Computed values

We ran PBEsol on LiAuF2 (space group R-3m, no. 166) and found that its energy of formation is -1.8 eV per atom. Measurements on Pd2CuSn (cabriite, Pmmm) at ambient pressure find a density of 11.1 g/cm³ (directly measured, natural mineral). We ran r²SCAN on Pd2CuSn (space group P4/mmm, no. 123) (P = 4 GPa) and found that its lattice constant a is 3.977 Å, its lattice constant c is 3.789 Å, its density is 10.95 g/cm³, its mean distance to the nearest neighbour is 2.747 Å, its shortest distance from Pd to its first shell of neighbours is 2.747 Å and its longest distance from Pd to its first shell of neighbours is 2.812 Å. As measured, SiC (α (6H), P63mc) has a density of 3.2 g/cm³. We ran r²SCAN on B1 SiC and found that its density is 4.076 g/cm³, its mean distance to the nearest neighbour is 2.014 Å, its lattice constant a is 4.028 Å and its shortest distance from Si to another atom is 2.014 Å. When Ba2MnB2O6 (space group C2/m, no. 12) (opposite spins on successive (010) layers) is calculated with LDA+U, the largest spin moment on one atom is 4.607 μB. We ran r²SCAN on Cd3STe2 (space group Imm2, no. 44) (-2% biaxial strain parallel to (001)) and found that its calculated smallest direct gap is 0.937 eV. We ran HSE06 on MoGa12 (space group Im-3, no. 204) and found that its density of states within about 0.4 eV of the Fermi level is 0.241 states/eV per atom. We ran MACE-MPA-0 (machine-learned potential) on Ti2MoRh (space group P4/mmm, no. 123) (67% unlike-species pairs, P4/mmm ordering) and found that its volume is 15 Å³ per atom. We ran PBEsol on ordered TiGa0.5Al1.5 (space group R-3m, no. 166) (using the Hf2GaAl3 cell parameters) and found that its elastic constant C44 is 74.28 GPa, its Poisson's ratio (Hill average) is 0.158, its longitudinal speed of sound in a polycrystal is 6.710 km/s, its transverse speed of sound in a polycrystal is 4.276 km/s and its elastic Debye temperature is 547.4 K. We ran MACE-MPA-0 (machine-learned potential) on ErAgPb (space group P-62m) and found that its energy of formation is -0.4 eV per atom. When RbCaRhF6 (space group F-43m, no. 216) is calculated with LDA, the energy of formation is -2.9 eV per atom. When GeMn3NiO7 (space group P63, no. 173) is calculated with PBE+U, the largest spin moment on one atom is 4.290 μB. When C10H8BrNO2S (space group P-1, no. 2) is calculated with HISS (remark: doubtful), the hole mass (harmonic mean over directions) is 2.683 m_e. When Ni2AuAl (space group P4/mmm, no. 123) is calculated with RPA@r2SCAN (remark: doubtful: it includes the strain energy of another functional's geometry), the energy of formation is -0.3 eV per atom. When LiRhNiGa (space group F-43m, no. 216) is calculated with LDA, the lowest optical phonon at the zone centre (negative if imaginary) is 200.0 cm⁻¹. We ran r²SCAN on MnAg5 (space group Cmmm, no. 65) and found that its longitudinal speed of sound in a polycrystal is 3.882 km/s, its transverse speed of sound in a polycrystal is 1.849 km/s and its elastic Debye temperature is 240.5 K. We ran HSE06 on Fe3Pt2Pd5 (space group P4/mmm, no. 123) and found that its calculated band gap is 0.0 eV. When Ge3Cl2Br4 (space group P-3m1) is calculated with HSE06, the onset of strong absorption (10 per μm) is 3.914 eV, the reflectance at 589 nm is 18.24 %, the refractive index at 589 nm is 2.491, the extinction coefficient at 589 nm is 0.000, the refractive index at 193 nm is 2.152 and the extinction coefficient at 193 nm is 2.140. When CaBiAsO6 (space group P312) is calculated with revTPSS, the volume is 13 Å³ per atom. When Ba3Mn2FeO9 (space group P3m1, no. 156) is calculated with PBEsol+DMFT, the calculated band gap is 0.0 eV. When BaTeF6 (Fdd2) is measured, the volume is 16.11 Å³/atom (diffraction). We ran PBEsol on BaTeF6 (space group C2/m) and found that its volume is 26 Å³ per atom. We ran PBEsol on Co5Ge3 (space group Cmmm, no. 65) (+2.4% biaxial strain parallel to (010)) and found that its net moment is 0.1 μB per atom. When In2B2N3As (space group P3m1, no. 156) is calculated with LDA, the density of states within about 0.2 eV of the Fermi level is 0.200 states/eV per atom. When ordered CrSeCl0.5I0.5 (space group Pmm2, no. 25) is calculated with rev-vdW-DF2 (remark: doubtful: the gap is so narrow that the bands may be crossed or inverted), the calculated band gap is 0.0 eV. When SbTeSe3 (space group P21/m, no. 11) is calculated with r²SCAN, the density of states within about 0.2 eV of the Fermi level is 0.401 states/eV per atom.